First-principles data

We ran PBEsol on YScAlN3 (P3m1) (+1.5% biaxial strain in the (0001) plane, other dimensions held) and found that its elastic strain energy is 7.445 meV/atom and its direction-averaged in-plane stress σip (positive for tension) is 7.074 GPa.

We ran r2SCAN on Cu2PbO2 (C2/c) and found that its electron effective mass is 0.41 m_e.

When PbHfS3 (Pnma) is calculated with HSE06@PBE, the calculated band gap is 2.39 eV.

When Si2GeP4 (P21/m) is calculated with PBE, the E_form is 0.13 eV per atom.

We ran PBE on Mo3Fe3AlGe (Pm) and found that its DOS near EF (about ±0.2 eV) is 0.786 states/eV per atom, its degree of spin polarisation around EF is -2.67 % and its maximum spin magnetic moment on a single atom is 2.145 μ_B.

When a sheet of WSeTe (+3% biaxial strain in its plane) is calculated with PBEsol, the elastic strain energy is 22.67 meV/atom and the avg. in-plane σ2D (tension > 0) is 3.486 N/m.

When KCoO2 (Cmme) (+2% biaxial strain in the (110) plane) is calculated with LDA+U, the net magnetization is 0.00 Bohr magnetons per atom.

When cubic potassium metatantalate (+2.4% equibiaxial strain in (111)) is calculated with PBEsol (remark: doubtful), the frequency of the lowest Γ-point optical mode (negative values denote imaginary frequencies) is -90.83 cm⁻¹.

We ran r2SCAN+rVV10 on Pb2ZrTiO6 (P4/mmm) (at 7.5 GPa) and found that its directional harmonic mean hole mass ⟨1/mh*⟩⁻¹ is 0.441 m_e.

When Bi2RuAlO6 (P4/mmm) is calculated with SevenNet-0 (machine-learned potential), the frequency of the lowest Γ-point optical mode (negative values denote imaginary frequencies) is -249.2 cm⁻¹.

In experiments on Cu (Fm-3m), the volume is 11.58 Å³/atom (diffraction). When Cu (Fm-3m) is calculated with PBEsol, the average volume per atom is 11.3 Å3/atom.

When Au3Ag4In5 (Cm) (-2.25% equibiaxial strain in (010)) is calculated with r2SCAN, the DOS near EF (about ±0.4 eV) is 0.277 states/eV per atom and the direction-averaged in-plane stress σip (positive for tension) is -2.991 GPa.

When Fe2Co3Ni3 (Pmc21) is calculated with LDA, the net magnetization is 1.42 Bohr magnetons per atom.

When Ga6NSb5 (Cm) is calculated with r2SCAN, the average of the 4 shortest interatomic distances from the N site is 2.147 Å.

When WReS2Se2 (Pm) (+4.5% equibiaxial strain in (001)) is calculated with PBE+D3(BJ), the lattice parameter a is 5.800 Å, the b lattice parameter is 3.328 Å, the c-axis lattice parameter is 12.16 Å, the density is 8.376 g/cm3, the mean nearest-neighbour (NN) spacing is 2.447 Å and the shortest center-to-vertex distance in the S coordination polyhedron is 2.370 Å.

When HfSi2C3 (P3m1) is calculated with PBE, the DOS near EF (about ±0.2 eV) is 0.273 states/eV per atom.

When Ba2RuNbO6 (P4/mmm) (under uniaxial strain of +1% in the [110] direction) is calculated with LDA, the net magnetization is 0.06 Bohr magnetons per atom.

We ran r2SCAN on HfGeSi2O8 (Pmmm) (at 20 GPa) and found that its lattice parameter a is 2.814 Å, its b lattice parameter is 6.141 Å, its c-axis lattice parameter is 6.150 Å, its density is 6.802 g/cm3, its mean nearest-neighbour (NN) spacing is 1.798 Å and its shortest center-to-vertex distance in the O coordination polyhedron is 1.745 Å.

We ran GLLB-SC on GeCN2O (P21) and found that its calculated band gap is 5.83 eV.

When w-boron nitride (P63mc) (under uniaxial strain of -2% in the [11-20] direction) is calculated with PBEsol, the elastic strain energy is 7.164 meV/atom and the axial stress under uniaxial loading (tensile positive) is -19.53 GPa.

We ran mBJ on Zn7S4Se3 (R3m) and found that its calculated band gap is 2.94 eV.

We ran HSE06@PBE on MgCdZnO3 (P3m1) (+2% biaxial strain in the (11-20) plane) and found that its calculated minimum direct band gap is 2.493 eV.

We ran PBE on lanthanum oxytelluride (La2O2Te) (I4/mmm) (+1% equibiaxial strain in (001)) and found that its frequency of the lowest Γ-point optical mode (negative values denote imaginary frequencies) is 62.51 cm⁻¹ and its average high-frequency dielectric constant is 7.029.

When Nb3CrSe6 (P6322) is calculated with PBEsol, the DOS near EF (about ±0.4 eV) is 0.306 states/eV per atom, the degree of spin polarisation around EF is 61.24 % and the maximum spin magnetic moment on a single atom is 2.793 μ_B.

We ran PET-OMAD-S (machine-learned potential) on InGaAlP3 (P3m1) (+0.75% equibiaxial strain in (11-20)) and found that its elastic strain energy is 1.103 meV/atom and its direction-averaged in-plane stress σip (positive for tension) is 1.081 GPa.

We ran PBEsol on CeCo3Ag2 (P6/mmm) (remark: doubtful) and found that its net magnetization is 0.50 Bohr magnetons per atom.

We ran r2SCAN on PtNi3Al4 (Pm) (remark: doubtful: it includes the strain energy of another functional's geometry) and found that its E_form is -0.71 eV per atom.

When Ru3Ga (I4/mmm) is calculated with PET-OMat-S (machine-learned potential), the Voigt–Reuss–Hill shear modulus is 66.71 GPa, the E_Hill is 182.8 GPa, the elastic modulus C11 is 287.6 GPa, the elastic modulus C12 is 242.1 GPa, the elastic modulus C13 is 178.8 GPa and the elastic modulus C33 is 340.4 GPa.

When LiBiMoO6 (Imma) is calculated with HSE06@PBE, the calculated minimum direct band gap is 2.884 eV.

When red copper oxide (Cu2O) (Pn-3m) (under uniaxial strain of -1.5% in the [001] direction) is calculated with LDA+U, the frequency of the lowest Γ-point optical mode (negative values denote imaginary frequencies) is 53.59 cm⁻¹.

We ran SCAN on Ge2ZrTiO6 (I4mm) and found that its electron effective mass is 0.43 m_e.

We ran LDA+SOC on actinium dihydride (AcH2) (Fm-3m) (under uniaxial strain of -2.25% in the [111] direction) and found that its DOS near EF (about ±0.2 eV) is 0.300 states/eV per atom, its Fermi-surface average of vF is 5.668 10⁵ m/s, its elastic strain energy is 2.884 meV/atom and its axial stress under uniaxial loading (tensile positive) is -2.504 GPa.